DFT results

crystal & space group & theory & volume [Å³/atom] & experiment \\
\hline
MgZnSn & F-43m & r2SCAN meta-GGA & 21.6 & - \\
KBePO4 (potassium beryllium phosphate) & #33 & r2SCAN meta-GGA & 12.5 & volume 12.51 Å³/atom (diffraction) \\
Cs2PtH6 & #225 & r2SCAN meta-GGA & 20.1 & - \\
zinc-blende CdTe & F-43m & r²SCAN+rVV10 & 34.6 & volume 34.01 Å³/atom (diffraction) \\
Ce8Gd2O19 & #115 & r²SCAN+U & 13.9 & - \\
Sr2Ru3O8 & #12 & r2SCAN meta-GGA & 13.8 & - \\
PtCrO4 & #65 & r²SCAN+U & 10.3 & - \\
La3NiAlS7 & #173 & r2SCAN meta-GGA & 22.7 & - \\
Cs3Co2F9 & #15 & HSE06 hybrid DFT & 19.7 & - \\
TiRuAs & #46 & r2SCAN meta-GGA & 14.8 & - \\
PdP2 (palladium diphosphide) & #15 & r2SCAN meta-GGA & 16.9 & - \\
CoGa2O4 & Fd-3m & r2SCAN meta-GGA & 10.4 & - \\
Ta3Mn7FeAl & #156 & r2SCAN meta-GGA & 13.6 & - \\
Sr2IrO5 & #62 & r²SCAN+rVV10 & 13.3 & - \\
Mn2Pd3 & #139 & r2SCAN meta-GGA & 14.8 & - \\
antifluorite dilithium telluride & - & r2SCAN meta-GGA & 23.0 & volume 22.93 Å³/atom (diffraction) \\
MoCoB & #62 & DFT (PBEsol) & 10.0 & volume 10.39 Å³/atom (diffraction) \\
MnOs & #187 & r2SCAN meta-GGA & 13.7 & - \\
Zn2Sn2SbAs3 & C2 & r²SCANh & 26.6 & - \\
CuSbSe & #31 & optB86b-vdW & 21.4 & - \\
Ca2Fe7O11 & #12 & r²SCANh & 10.4 & - \\
Al2S3 (dialuminum trisulfide) & #44 & r²SCAN+rVV10 & 21.4 & - \\
La4CS3 & #13 & r²SCAN+rVV10 & 24.4 & - \\
m-lithium manganese dioxide & - & HSE06 hybrid DFT & 9.2 & LiMnO2 (Pmmn): volume 9.17 Å³/atom (diffraction) \\